PBEsol+D3 run on ZnCd₃S₃Se (No. 160) finished: V/N = 23 Å3/atom
DFT (PBE) run on FeMgO₃ (No. 148), +1% (0001) biaxial strain finished: V/N = 10 Å3/atom
DFT (PBEsol) run on LuLaB₆C₆ (No. 160) finished: V/N = 10 Å3/atom
DFT (PBEsol) run on Ti2InN (P63/mmc), -1.5% uniaxial strain along [11-20] finished: V/N = 14 Å3/atom
DFT (PBE) run on B2Nb2SO7 (Cm) finished: V/N = 10 Å3/atom
DFT (PBE) run on NbFePb₂O₆ (No. 123), -2.4% (001) biaxial strain (remark: not the ground state) finished: V/N = 13 Å3/atom
PET-OMat-S (machine-learned potential) run on Sc2O3 (C2/m) finished: V/N = 12 Å3/atom; vs observed: Sc2O3 (Ia-3): volume 11.80 Å³/atom (diffraction)
DFT (PBE) run on FeS (No. 129) (remark: not the ground state) finished: V/N = 15 Å3/atom; vs observed: volume 16.98 Å³/atom (diffraction)
DFT (PBEsol) run on Sr2HfTiO6 (Amm2), +1.5% biaxial strain in the (001) plane finished: V/N = 13 Å3/atom
PBE+D3(BJ) run on InGa3S4 (P3m1), +3% uniaxial strain along [1-100] finished: V/N = 23 Å3/atom
MACE-MPA-0 (machine-learned potential) run on ZnMgO₂ (No. 5) finished: V/N = 12 Å3/atom
rigid-ion Morse (force field) run on TiZrBa₂O₆ (No. 25), input geometry: Pmm2, No. 25 (remark: doubtful) finished: V/N = 14 Å3/atom
rev-vdW-DF2 run on ZrSn₃S₄Se₄ (No. 164) finished: V/N = 25 Å3/atom
r2SCAN meta-GGA run on Sn₃CuAu₂ (No. 8), -2% (010) biaxial strain finished: V/N = 21 Å3/atom
optB86b-vdW run on SnPbAs₂ (No. 160), +1.6% (0001) biaxial strain finished: V/N = 35 Å3/atom
MACE-MPA-0 (machine-learned potential) run on Ba2ZnAsBi (Ima2), +2.4% uniaxial strain along [100] finished: V/N = 35 Å3/atom
PET-OMat-S (machine-learned potential) run on Al₂NiNb (No. 119) finished: V/N = 15 Å3/atom
PET-MAD-S 1.6 (machine-learned potential) run on Sr6SnPbO2 (P4/mmm), P4/mmm order with 67% unlike pairs finished: V/N = 27 Å3/atom
DFT (PBE) run on In₁₆Co₇Tm₂ (No. 65) finished: V/N = 20 Å3/atom
PET-MAD-S 1.6 (machine-learned potential) run on Ti₃HfN₂ (No. 38), [010] axis strained uniaxially by +1% finished: V/N = 13 Å3/atom
DFT (PBEsol) run on Ta₄HfC₅ (No. 166) finished: V/N = 11 Å3/atom
PET-OMat-S (machine-learned potential) run on La2TiNiO6 (Fm-3m) finished: V/N = 12 Å3/atom
DFT-LDA run on Al₂PAs (No. 115) finished: V/N = 21 Å3/atom
DFT (PBEsol) run on In₂IrLi (No. 225) finished: V/N = 17 Å3/atom; vs observed: volume 16.88 Å³/atom (diffraction)